[WC] HfGe (Fm-3m, No. 225): calculated energy band gap = 0.00 eV [experiment: HfGe (Pnma): band gap = 0 eV (metallic, no gap)]
[MS-PBEl] rock-salt ZrN (Fm-3m): density of electronic states g(E) within roughly 0.4 eV on either side of the Fermi level = 0.308 states/eV per atom